WMoS2Se2 (space group Pm) / r2SCAN+D3(BJ) / calculated largest gap near E$_F$: 0.833 eV / calculated HOMO-LUMO gap: 0.833 eV; vs lab value: WMoS2Se2 (alloy, P63/mmc): optical gap 1.74 eV (nanostructure, UV-Vis absorbance)
NiO8ICl (space group R3), sheet, 2 layers / r²SCAN / conduction-band effective mass: 0.67 m_0
(001)-oriented GaMo$_4$S$_8$ surface (space group F$\bar{4}$3m, No. 216), 4.8-Å-thick slab / GGA-PBEsol / net magnetization: 0.03 μB/atom
Fe$_8$Mo$_2$TiW (space group P3m1, No. 156) / LDA / atomic volume: 11.4 A^3/atom